DFT results

Mn1 O2 (P4₂nm, No. 102), uniaxial strain ∥ [110]: +1% by GGA-PBE => volume per atom 9.5 A^3/atom [experiment: unstrained Mn1 O2 (P42/mnm): volume = 9.30 Å³/atom (diffraction)]
α-BeI₂ by MACE-MPA-0+D3(BJ) (machine-learned potential) => volume per atom 32.1 A^3/atom [experiment: volume = 34.29 Å³/atom (diffraction)]
Ba1 O6 Sr1 Ti2 (P4/mmm, No. 123) by PET-OMat-S (machine-learned potential) => volume per atom 12.7 A^3/atom
BiPd (P63/mmc) by GGA-PBE => volume per atom 23.2 A^3/atom [experiment: volume = 22.04 Å³/atom (diffraction)]
Ca2 I1 Sb1 (P3m1, No. 156) by PBEsol+D3(BJ) => volume per atom 35.9 A^3/atom
NaMgF3 (Pm-3m) by PBEsol+D3 => volume per atom 12.1 A^3/atom [experiment: NaMgF3 (Pnma): volume = 11.23 Å³/atom (225 K, diffraction)]
O2 Si1 (Ima2, No. 46), uniaxial strain ∥ [100]: +1% by GGA-PBEsol => volume per atom 18.2 A^3/atom [experiment: unstrained O2 Si1 (P3221): volume = 13.03 Å³/atom (diffraction)]
W2SSe3 (P3m1), -3.6% biaxial strain in the (0001) plane by rev-vdW-DF2 => volume per atom 18.8 A^3/atom